| Compound | Symmetry | System | expt. | Method | Remark | Theoretical bandgap [eV] |
|---|---|---|---|---|---|---|
| NiFe | Pmm2, orthorhombic | - | - | GGA-PBE | - | 0.00 |
| Y2HfTiO7 | Cm | - | - | optB88-vdW | - | 2.77 |
| Ba2MgB6O12 | R-3, rhombohedral | - | optical gap = 6.97 eV (single crystal, UV transmission cut-off) | HSE06@PBE | - | 6.95 |
| titanium orthosilicate (TiSiO4) | Cmmm, orthorhombic | -1.5% (010) biaxial strain | - | GGA-PBE | - | 1.11 |
| WMoSeTe3 | P3m1, trigonal | - | - | GW (G0W0@PBE) | - | 0.98 |
| Sr2NiMoS6 | Fm-3m | - | - | GGA-PBEsol | - | 0.00 |
| AlGaSe3 | C2/m, monoclinic | - | - | GGA-PBEsol | - | 0.00 |
| W2Mo2S3Te5 | Pm, monoclinic | under uniaxial strain of +1.5% in the [100] direction | - | GW (G0W0@PBE) | - | 1.03 |
| NaInF4 | R-3m | - | - | HSE06@PBE | - | 6.64 |
| corundum-type indium sesquioxide | R-3c, rhombohedral | - | optical gap = 3.7 eV (corundum (α)) | HSE06@PBE | - | 2.64 |
| Na2SrSnO4 | P-6m2, hexagonal | - | - | HSE06@PBE | - | 1.70 |
| NbTa2C3 | P-3m1 | - | - | r²SCAN | - | 0.00 |
| HfVMn | Imma, orthorhombic | under uniaxial strain of +2% in the [001] direction | - | GGA-PBE | - | 0.00 |
| trigonal GST-225 | - | -2% (0001) biaxial strain | unstrained Ge2Sb2Te5 (hexagonal, P-3m1): optical gap = 0.5 eV | LDA | doubtful: the gap is so narrow that the bands may be crossed or inverted | 0.13 |
| CoAl | R-3m | - | CoAl (Pm-3m): band gap = 0 eV (metallic, no gap) | LDA (VWN) | - | 0.00 |
| TiFePdSi2 | I-4m2 | - | - | GGA-PBE | - | 0.00 |
| Ni3Sn2Bi2 | Cm | at 9 GPa | - | LDA | - | 0.00 |
| Sn4Ge2HfSiO16 | Fmmm, orthorhombic | under +3.6% shear between [001] and [010] | - | PBE0@PBE | - | 3.98 |
| gold (Au) | Fm-3m, cubic | under uniaxial strain of +1.6% in the [001] direction, other dimensions fixed | unstrained Au (Fm-3m): band gap = 0 eV (a metal, no gap) | GGA-PBE | - | 0.00 |
| AgO4I | I-42m, tetragonal | +1.6% (001) biaxial strain | unstrained AgO4I (I41/a): optical gap = 1.69 eV (powder, direct, UV-vis diffuse reflectance) | r²SCAN | - | 0.30 |
| LaY5Al2O12 | Cm, monoclinic | under +1.12% shear between [001] and [010] | - | HSE06@PBE | - | 6.09 |
| Cu2InAlS4 | P-3m1 | - | - | r²SCANh | - | 2.14 |
| InAl3O6 | R3, rhombohedral | - | - | r²SCAN | - | 4.49 |
| In4Se3S | Cm, monoclinic | +1.5% (100) biaxial strain | - | r²SCAN+D3(BJ) | - | 0.51 |
| Zn3As2O8 | C2/c, monoclinic | same cell size and shape as Zn3P2O8 | - | HSE06@PBE | - | 4.17 |
| K2CdSe2O6 | R-3m, rhombohedral | +1% (0001) biaxial strain | unstrained K2CdSe2O6 (R-3m): band gap = 4.77 eV (powder, UV-vis diffuse reflectance) | GGA-PBEsol | - | 3.52 |
| BaCaZr2O6 | Pmm2, orthorhombic | - | - | LDA | - | 3.21 |
| InGaS2 | I222, orthorhombic | - | - | BLYP | - | 0.37 |
| Si2CGe | R3m, rhombohedral | (0001)-plane biaxial strain: +4.5%, cell clamped out of plane | - | GFN1-xTB (tight binding) | - | 0.00 |
| CdSnGe2O7 | C2, monoclinic | under uniaxial strain of +2% in the [100] direction | - | HSE06@PBE | - | 3.60 |
| Li2TaNbO6 | C2, monoclinic | -1% (100) biaxial strain | - | GGA-PBE | - | 3.70 |
| ZrTi2N3 | P-3m1, trigonal | +3% (10-10) biaxial strain | - | GGA-PBE | - | 0.00 |